Dion–Jacobson RbPrNb₂O₇ in Imma by HSE06 (remark: 4f levels left out) → calculated band gap 3.44 eV
monoclinic ordered CdBr₁.₅Cl₀.₅ in Pm by HSE06 → calculated band gap 4.09 eV
monoclinic CuIrS₂ in P2₁/m by HSE06 → calculated band gap 1.94 eV
cubic Ra₂CeUO₆ in Fm3̄m by r²SCAN+U → calculated band gap 1.08 eV
monoclinic Ca(OH)I in C2/m by HSE06 → calculated band gap 4.94 eV
orthorhombic ordered Hf₀.₅Ti₀.₅W₇ in Cmmm by r2SCAN → calculated band gap 0.00 eV
monoclinic Cs₂Bi₂PaTe₆ in C2/m by HSE06 → calculated band gap 2.31 eV
C24H16Au2N8Pt in P-1 by HSE06 → calculated band gap 2.59 eV
orthorhombic Au₂PdGa in Fmmm by r2SCAN → calculated band gap 0.00 eV
rhombohedral CrAt₃ in R3̄ by r²SCAN+rVV10 → calculated band gap 0.87 eV
3R-silver aluminate by HSE06 → calculated band gap 2.80 eV; vs experimental value: band gap 3.2 eV (3-layer polytype, powder, diffuse reflectance)
tetragonal Ba₂SnAs₂ in P4/mbm by HSE06 → calculated band gap 0.00 eV